Computed values

DFT-PBEsol run on Mn2HfWO8 (No. 65) finished: volume per atom = 11 Å³ per atom
PET-OMat-S (machine-learned potential) run on Cr6NiPt (No. 200) finished: volume per atom = 12 Å³ per atom
SevenNet-0 (machine-learned potential) run on layered perovskite strontium pyroniobate (No. 36), under uniaxial strain of -3% in the [100] direction finished: volume per atom = 14 Å³ per atom; vs measured: unstrained Sr2Nb2O7 (Cmc21): volume 13.58 Å³/atom (diffraction)
PET-OMat-S (machine-learned potential) run on Co2CuIn2 (No. 139), under uniaxial strain of +2.4% in the [100] direction finished: volume per atom = 15 Å³ per atom
HSE06+D3(BJ) run on VReSe4 (No. 8), 4 GPa finished: volume per atom = 18 Å³ per atom
HSE12s run on Mg2NiCd (No. 225) finished: volume per atom = 17 Å³ per atom
DFT-HSE06 run on CsAlAsH (No. 156), biaxially strained by +2.4% in the (0001) plane finished: volume per atom = 26 Å³ per atom
DFT-PBEsol run on Ti3GeO (No. 221) finished: volume per atom = 13 Å³ per atom
DFT-r2SCAN run on CoNiSi2 (No. 4) finished: volume per atom = 11 Å³ per atom
DFT-PBEsol run on In3Al2N4Sb (No. 160), 1.5 GPa finished: volume per atom = 16 Å³ per atom
PET-OMat-S (machine-learned potential) run on LaAg2Sn2 (No. 139) finished: volume per atom = 25 Å³ per atom
r2SCAN+D3(BJ) run on Cu2Bi2O2SSe (No. 99) finished: volume per atom = 16 Å³ per atom